r²SCAN gives a (010)-oriented orthorhombic Ga₂AlAs₃ surface (space group Imm2, orthorhombic) (12.1 Å slab) a nearest-neighbor distance averaged over all atoms of 2.435 Å, a slab thickness between the outermost nuclei of 10.47 Å and a min. internuclear distance of 2.420 Å.
PET-OMAD-S+D3(BJ) (machine-learned potential) gives orthorhombic InGa₂Al₂Sb₅ (space group Imm2, orthorhombic) a heat of formation of -0.03 eV atom⁻¹.
PBEsol predicts that Chevrel-phase Mo₆SnS₈ has a cell length a of 9.058 Å and a unit-cell parameter c of 11.33 Å. When it is measured, a = 9.206, c = 11.364 Å (diffraction).
PBE predicts that As substituting for Si (next to 4 Ge, 1 Mo, 1 Si and 4 W) in W2MoGe2Si4 (space group Imm2) (1 in 12) has a DOS near E_F (about ±0.4 eV) of 0.212 states/eV per atom.
LDA predicts that a 2D sheet of ZrSnS₄ has an ionization potential (IP) of 6.64 eV.
HSE06 predicts that the Cd_{Ga} defect in trigonal GaAlB₂N₄ (space group P3m1, trigonal) (1 out of 4) (remark: doubtful) has a theoretical width of the largest electronic gap close to E_F of 3.192 eV, a net spin magnetisation per cell of 0.998 μB and a largest single-site spin moment (m_max) of 0.231 μB.
HSE06 gives a (112̄0)-oriented trigonal ordered Mg₀.₅Zn₀.₅Se surface (space group P3m1, trigonal) (4.1 Å slab) a theoretical band-gap energy of 3.91 eV.
PBEsol gives CsKPdCl4 (space group Imma) a heat of formation of -1.43 eV atom⁻¹.
PBEsol gives orthorhombic CoNi₄Al₃Si₂ (space group Amm2, orthorhombic) an atomic volume of 11.2 Å³/atom.
r2SCAN+rVV10 predicts that a (311)-oriented fcc rhodium surface (6.8 Å slab) (remark: doubtful: it includes the strain energy of another functional's geometry) has an E_surf of 3.02 J/m2.
PBEsol gives a (110)-oriented beta-mercury sulfide surface (6.3 Å slab) an E_surf of 0.27 J/m2.
PBEsol gives Ge substituting for Al in Ga2AlPSb2 (space group P3m1) (1 in 4) a cell length a of 4.198 Å, a unit-cell parameter c of 10.26 Å, an average distance from the dopant site to its 4 nearest neighbors of 2.663 Å and a relative change in volume per atom of 0.625 %.
r2SCAN+D4 gives Na2AgAl3O6 (space group C2/m) a hole effective mass (harmonic mean over directions) of 1.083 m_e and a maximum phonon frequency at Γ (simulation cell) of 646.4 cm-1.
PBEsol+D3(BJ) predicts that Au substituting for Zn (site 1 of 2) in CdZn2In2O6 (space group R3m) (1 in 8) (remark: doubtful: the moment doesn't fit the electron count, so bands are partly filled on this k-mesh) has a net spin magnetisation per cell of 0.556 μB and a largest single-site spin moment (m_max) of 0.235 μB.
PBEsol gives a (001)-oriented fcc gold surface (6.2 Å slab) an E_surf of 1.20 J/m2. Measurements on Au (fcc, Fm-3m) find a mean surface energy of 1.4 J/m² (solid surface tension).
PBE gives a (001)-oriented surface of orthorhombic BaSi (barium monosilicide) (space group Cmcm, orthorhombic) (10.2 Å slab) a WF of 2.50 eV.
WC gives the In_{Cd} defect (next to 1 Se and 3 Te) in rhombohedral Cd₅SSe₂Te₂ (space group R3m, rhombohedral) (6.67% In-doped) (remark: doubtful) a net spin magnetisation per cell of 0.013 μB and a largest single-site spin moment (m_max) of 0.002 μB.
AM05 predicts that a (101̄0)-oriented wurtzite boron phosphide surface (11.0 Å slab) has an ionization potential (IP) of 4.82 eV.
LDA (VWN) gives the O_{N} defect (site 3 of 3) in monoclinic ordered Hf₀.₆Zr₀.₄N (space group C2/m, monoclinic) (20% O-doped) a DOS near E_F (about ±0.4 eV) of 0.332 states/eV per atom.
r2SCAN+rVV10 predicts that the V_{Se}[0] defect (site 3 of 3) in trigonal WMo₃Se₃Te₅ (space group P3m1, trigonal) (supercell size: 36 atoms, reference: pure elements) (remark: doubtful: it includes the strain energy of another functional's geometry) has an energy of formation of 3.32 eV.
r2SCAN+rVV10 predicts that the As_{Se} defect (next to 3 Mo) in hexagonal SnMoSe₄ (space group P6̄m2, hexagonal) (1 out of 16) has a DOS near E_F (about ±0.4 eV) of 0.274 states/eV per atom.
PET-OMat-S (machine-learned potential) predicts that tetragonal ordered Cs₀.₅Rb₀.₅Cl (space group P4/mmm, tetragonal) has an incompressibility of 13 GPa.
MACE-MPA-0 (machine-learned potential) gives a (010)-oriented monoclinic ordered PtGe₀.₅Si₀.₅ surface (space group P2₁/m, monoclinic) (3.6 Å slab) an E_surf of 0.88 J/m2.
optB88-vdW predicts that a (112̄0)-oriented rhombohedral ordered Sn₀.₂₅Si₀.₂₅Ge₀.₅ surface (space group R3m, rhombohedral) (6.2 Å film with H-terminated surfaces) has a theoretical direct gap E_g,dir of 1.549 eV.